DFT (PBEsol) predicts that AuCo2Sn (P-6m2) (ferromagnetic) has a volume per atom of 16 Å3/atom.
revTPSS gives In2GaPSb2 (I-4m2) (+2% uniaxial strain parallel to [001]) a volume per atom of 30 Å3/atom.
PET-OMat-S (machine-learned potential) predicts that Cs4V2S5 (Cm) has a volume per atom of 44 Å3/atom.
DFT (PBE) gives ScNbO4 (P-4m2) a volume per atom of 11 Å3/atom.
PET-OMat-S (machine-learned potential) gives rock-salt MgSe (Fm-3m) a volume per atom of 21 Å3/atom.
DFT (LDA) predicts that AlN (F-43m) has a volume per atom of 10 Å3/atom. Experiment gives AlN (P63mc) a volume of 10.43 Å³/atom (diffraction).
PET-MAD-S 1.6+D3(BJ) (machine-learned potential) predicts that CdHgSSe (P3m1) has a volume per atom of 27 Å3/atom.
rigid-ion Morse (force field) predicts that Sr2ZrTiO6 (I4/m) (-1.5% biaxial strain in the (110) plane) has a volume per atom of 13 Å3/atom.
SevenNet-0 (machine-learned potential) predicts that Ni2GeSi (P2_1/m) has a volume per atom of 13 Å3/atom.
DFT (PBEsol) gives MoTiC2 (P-6m2) a volume per atom of 12 Å3/atom.
DFT (r2SCAN) gives SrI2 (Fm-3m) a volume per atom of 43 Å3/atom. When SrI2 (Pbca) is measured, the volume is 41.18 Å³/atom (diffraction).
PBE+D3 predicts that ZnO has a volume per atom of 12 Å3/atom. When it is measured, the volume is 11.90 Å³/atom (298 K, diffraction).